Calculated properties

compound	symmetry	system	functional	remark	result	measured
AuCl$_3$	P2$_1$/c, monoclinic	(001) plane strained biaxially by +0.5%	HSE06+D3	-	a-axis lattice constant 6.743 Å; length of lattice vector b 11.31 Å; c lattice constant 6.616 Å; crystallographic density D$_x$ 4.403 g cm⁻³; average nearest-neighbour interatomic distance 2.267 Å; smallest first-neighbour distance of gold 2.241 Å	AuCl3 (P21/c): a = 6.57, b = 11.04, c = 6.44 Å (X-ray cell quoted from Acta Cryst. 11, on the paper's own axes); unstrained AuCl3 (P21/c): density 4.7 g/cm³
Na$_5$InF$_8$	C2/m, monoclinic	-	HSE06	-	formation energy per atom -2.80 eV/atom	-
Rb5CuBiSb	R3m	-	HSE06	-	atomic volume 41.7 Å³ per atom	-
Ir$_4$NiCu	P3m1, trigonal	-	TM	doubtful: the cell isn't fully relaxed	atomic volume 13.3 Å³ per atom	-
Ca$_2$MnO$_3$	Immm, orthorhombic	under uniaxial strain of +3.6% in the [010] direction, other dimensions fixed	WC	-	net magnetization 0.00 μ_B/atom	-
K2CN2	I4/mmm	-	PBEsol+D3	-	theoretical band gap 2.40 eV	-
In5AlN3Sb3	Amm2	-	BEEF-vdW	-	formation energy per atom 0.39 eV/atom	-
InAu$_2$Sb	P4/mmm, tetragonal	-0.5% [100] uniaxial strain	PBEsol	-	atomic volume 22.4 Å³ per atom	-
MoRuCoAl	Pmmm, orthorhombic	at the lattice parameters of TaRuCoAl	BEEF-vdW	-	net magnetization 0.43 μ_B/atom	-
ordered Zn$_{1.5}$Cd$_{0.5}$GaNO$_2$	P1, triclinic	-0.75% [100] uniaxial strain	r2SCAN	-	directional harmonic mean hole mass ⟨1/m$_h$*⟩⁻¹ 0.610 m₀; strain energy 0.466 meV/atom; uniaxial normal stress (compression negative) -1.492 GPa	-
Ni$_2$AuCuIn$_2$	P3m1, trigonal	-	PBEsol	-	formation energy per atom -0.04 eV/atom	-
C4H16B5NO11	P1	+1.5% biaxial strain in the (001) plane	HSE12	-	theoretical band gap 7.68 eV	-